1. nitratine (sodium nitrate) (space group #167): r2SCAN calculated band gap 3.56 eV
2. ordered CuIn0.5Al0.5Se2 (space group #164): r²SCANh calculated band gap 1.57 eV
3. HfZr2NbO8 (space group #115): revTPSS calculated band gap 0.00 eV
4. ordered SrZr0.5Ti0.5O3 (space group #99): HSE06 calculated band gap 4.16 eV
5. CsInOS (space group #25): PBE+D3 calculated band gap 0.19 eV
6. CaSrSn2O6 (space group Amm2): r²SCAN+D3(BJ) calculated band gap 2.28 eV
7. nickel antimonide (NiSb) (space group #63): LAK calculated band gap 0.00 eV
8. ordered Ta1.5Nb0.5O5 (space group #6): PBE calculated band gap 2.14 eV
9. 8H-ZnS (space group P63mc), -1.2% biaxial strain in the (0001) plane: HSE06@PBE calculated band gap 3.37 eV; vs expt.: unstrained ZnS (8H, P63mc): band gap = 3.83 eV
10. ordered Ge0.875Si0.125 (space group #156), -0.75% [11-20] uniaxial strain: r2SCAN calculated band gap 0.38 eV
11. zinc metastannate (ZnSnO3) (space group #161), ε_biax = +3% in the (0001) plane, all other strains zero: PBE+D3(BJ) calculated band gap 0.71 eV; vs expt.: unstrained ZnSnO3 (R3c): band gap = 3.4 eV
12. magnesium sulfide (MgS) (space group #225), cell parameters taken from MgSe: HSE06@PBE calculated band gap 3.44 eV
13. barium chloride (BaCl2) (space group #189): GW (G0W0@PBE) calculated band gap 6.76 eV
14. ordered ScIn0.5Ga0.5S3 (space group #8): HSE06 calculated band gap 2.41 eV
15. cubic hafnium oxide (space group #225): GW (G0W0@PBE) calculated band gap 5.32 eV; vs expt.: HfO2 (amorphous): band gap = 5.7 eV (electron energy loss spectroscopy)
16. CuSnO2 (space group #99): vdW-DF2 calculated band gap 0.00 eV
17. Ga3N2As (space group P3m1): HSE06 calculated band gap 0.00 eV
18. cubic PbTiO3 (space group Pm-3m), started as Pm-3m: HSE06 calculated band gap 2.65 eV
19. Ru3NiSi8 (space group #47), cell parameters taken from Co3NiSi8: PBE calculated band gap 0.00 eV
20. GeSb2S4 (space group #160): HSEsol calculated band gap 0.33 eV
21. ordered W0.5Mo0.5Te2 (space group #187): optB88-vdW calculated band gap 0.80 eV
22. cerium tritelluride (CeTe3), sheet: r²SCAN+rVV10 calculated band gap 0.00 eV
23. PbGe3Se4 (space group #8), -2% (010) biaxial strain: HSE06 calculated band gap 0.31 eV
24. ordered Ga0.25Al0.75P0.5As0.5 (space group #6), uniaxial strain ∥ [001]: +2.4%, transverse dimensions constant: GW (G0W0@PBE) calculated band gap 1.86 eV
25. orthorhombic barium metaplumbate, ε_biax = +2.4% in the (001) plane, all other strains zero: HSE06@PBE (remark: doubtful: the step to a band edge, which was taken from another method's bands, may not hold here) calculated band gap 0.33 eV
26. ScSbSe2Te, sheet, strained +2% along both in-plane axes: PBE calculated band gap 0.71 eV
27. KNaLi2Se2 (space group P4mm), -1% biaxial strain in the (001) plane: GW (G0W0@PBE) calculated band gap 3.64 eV
28. ordered Cd0.5Zn0.5S (space group #115), ε_biax = +1% in the (110) plane, all other strains zero: RPBE calculated band gap 1.46 eV
29. ordered Ba0.5Sr0.5TiO3 (space group #44): r²SCANh calculated band gap 3.24 eV; vs expt.: Ba0.5Sr0.5TiO3 (alloy, Pm-3m): band gap = 3.46 eV (film, optical absorption edge)
30. alpha-tin monoxide (space group #129), ε_biax = +2% in the (001) plane, all other strains zero: rVV10 calculated band gap 0.68 eV; vs expt.: unstrained SnO (P4/nmm): band gap = 0.7 eV
31. magnesium silicon nitride (MgSiN2) (space group #156): B3LYP calculated band gap 3.28 eV; vs expt.: MgSiN2 (Pna21): band gap = 5.6 eV (X-ray emission and absorption)
32. CuGaSiO4 (space group #24), P = 3 GPa: HSE06 calculated band gap 2.18 eV